- Ga$_{6}$P$_{5}$As in P3m1: WC computed smallest direct gap 0.905 eV
- ordered In$_{0.5}$Ga$_{0.5}$N in R$\bar{3}$m, under an applied pressure of 16 GPa: PBEsol computed smallest direct gap 0.963 eV; vs measured: In0.5Ga0.5N (alloy, wurtzite, P63mc): band gap 1.75 eV (film, 295 K, optical absorption)
- wurtzite AlAs in P63mc, +1.5% shear strain between [0001] and [11-20]: GW (G₀W₀@PBEsol) computed smallest direct gap 2.510 eV; vs measured: unstrained AlAs (zincblende, F-43m): smallest direct gap 3.1 eV (low temperature)
- Al$_{8}$Te$_{2}$Se$_{3}$S$_{3}$ in P3m1: HSE06@PBE computed smallest direct gap 1.852 eV
- orthorhombic Cd2Mg2SSeTe2 in Pmm2, no. 25, -1% biaxial strain in the (001) plane: HSE06@PBE computed smallest direct gap 1.845 eV
- GeSiN$_{2}$O in P2$_{1}$: GW (G₀W₀@PBEsol) computed smallest direct gap 5.736 eV
- ScGaB$_{2}$N$_{4}$ in P$\bar{4}$2m, +1.6% axial strain along [110] at fixed cross-section: GW (G₀W₀@PBE) computed smallest direct gap 3.698 eV
- CdZnSSe in Pmc2$_{1}$, -1.2% strain applied along the [010] axis: r2SCAN computed smallest direct gap 1.613 eV; vs measured: Cd0.5Zn0.5S0.5Se0.5 (wurtzite, P63mc): band gap 2.43 eV (film, 300 K, optical transmission)
- 2H-SiC in P63mc, -0.5% uniaxial strain along [0001]: HSE06@PBE computed smallest direct gap 5.005 eV; vs measured: unstrained SiC (3C, F-43m): smallest direct gap 6.0 eV (298 K)
- InAl5N6 in Cm, +2.4% biaxial strain in the (100) plane: revTPSS computed smallest direct gap 2.429 eV
- ordered Mg$_{0.75}$Zn$_{0.25}$O in Pm$\bar{3}$m, +0.5% strain applied along the [110] axis: HSE06@PBE computed smallest direct gap 4.816 eV
- rhombohedral InGaAl2O6 in R3, +2% uniaxial strain along [0001]: HSE06@PBE computed smallest direct gap 5.069 eV